Calculated properties

## NaTl3Br4 (space group Cmmm), [010] axis strained uniaxially by +3%
DFT-r2SCAN results
remark: without LO-TO splitting
highest zone-center phonon: 117 cm⁻¹

## half-Heusler ZrPdSn
MS1 results
formation energy: -0.96 eV per atom

## LaRuC2 (space group Amm2)
DFT-HSE06 results
calculated band gap: 0.00 eV

## Ba2Al2O5 (space group C2/m)
DFT-PBEsol results
static dielectric constant: 18.7

## ZrIrGa5 (space group P4/mmm)
DFT-HSE06 results
density of states within about 0.2 eV of the Fermi level: 0.304 states/eV per atom

## WIr2In (space group P4/mmm)
PET-MAD-S 1.6 (machine-learned potential) results
volume: 16.0 Å³ per atom

## K2HfCl2I4 (space group C2/m), [001] axis strained uniaxially by -1.2%
DFT-PBEsol results
mean electronic relative permittivity: 4.027
long-wavelength refractive index (mean over directions): 2.007

## Li2CdSnTe2Se2 (space group Fmm2)
DFT (LDA) results
hole mass (harmonic mean over directions): 0.262 m_e
highest zone-centre vibration of the computed cell: 415.0 cm⁻¹
energy of mixing from Li2CdSnTe4 and Li2CdSnSe4 in the I-42m structure: 9.041 meV/atom

## rock-salt TiN (space group Fm-3m), +1% biaxial strain parallel to (111)
DFT-HSE06 results
calculated band gap: 0.00 eV
measured: unstrained TiN (rock-salt (B1), Fm-3m): band gap 0 eV (a metal, no gap)

## Na2OsZnC6N6 (space group Fm-3m)
MACE-MPA-0 (machine-learned potential) results
longitudinal speed of sound in a polycrystal: 5.730 km/s
transverse speed of sound in a polycrystal: 1.986 km/s
elastic Debye temperature: 252.4 K

## CaAg2S2 (space group P-3m1)
DFT-PBEsol results
elastic constant C13: 49.34 GPa
elastic constant C33: 103.8 GPa
elastic constant C44: 32.83 GPa
Poisson's ratio (Hill average): 0.313
longitudinal speed of sound in a polycrystal: 4.552 km/s
transverse speed of sound in a polycrystal: 2.375 km/s

## AgCu2InSe4 (space group I-42m), same cell size and shape as AgCd2InSe4
DFT-r2SCAN results
mean distance to the nearest neighbour: 2.599 Å
mean distance from the Cu site to its 4 nearest neighbours: 2.549 Å

## Na2Li2BaP2 (space group R-3m)
WC results
volume: 22.3 Å³ per atom

## Ag2ZnAsS4 (space group I-42m)
DFT-HSE06 results
density of states within about 0.2 eV of the Fermi level: 0.284 states/eV per atom

## Ca4TeSeF4 (space group Cmmm), +1% biaxial strain parallel to (001)
DFT-HSE06 results
remark: without LO-TO splitting
highest zone-center phonon: 370 cm⁻¹

## CrSbF6 (space group R-3)
DFT-PBEsol results
remark: doubtful: two programs disagree under PBEsol
volume: 15.1 Å³ per atom

## LiAgPb2I6 (space group R3)
DFT-r2SCAN results
electron effective mass: 0.67 electron masses

## BaPt2Zn2 (space group I4/mmm), at a pressure of 2 GPa
DFT-HSE06 results
lowest optical phonon at the zone centre (negative if imaginary): 63.74 cm⁻¹

## GeAs2Te4 (space group R-3m)
r2SCAN+rVV10 results
lowest optical phonon at the zone centre (negative if imaginary): -64.93 cm⁻¹

## Mg2ZnN2 (space group I4/mmm), +1% uniaxial strain along [100]
DFT-r2SCAN results
volume: 11.9 Å³ per atom

## TiAl (space group Fd-3m)
DFT-HSE06 results
calculated band gap: 0.00 eV
measured: TiAl (P4/mmm): band gap 0 eV (metallic, no gap)

## CaAg2GeS4 (space group I222)
r2SCAN+D3(BJ) results
remark: without LO-TO splitting
highest zone-center phonon: 395 cm⁻¹

## Cs2AcLaTeS3 (space group Pm)
MACE-MPA-0+D3(BJ) (machine-learned potential) results
lowest optical phonon at the zone centre (negative if imaginary): 35.15 cm⁻¹

## RbCaAs (space group P4/nmm)
PET-OMat-S+D3(BJ) (machine-learned potential) results
volume: 34.0 Å³ per atom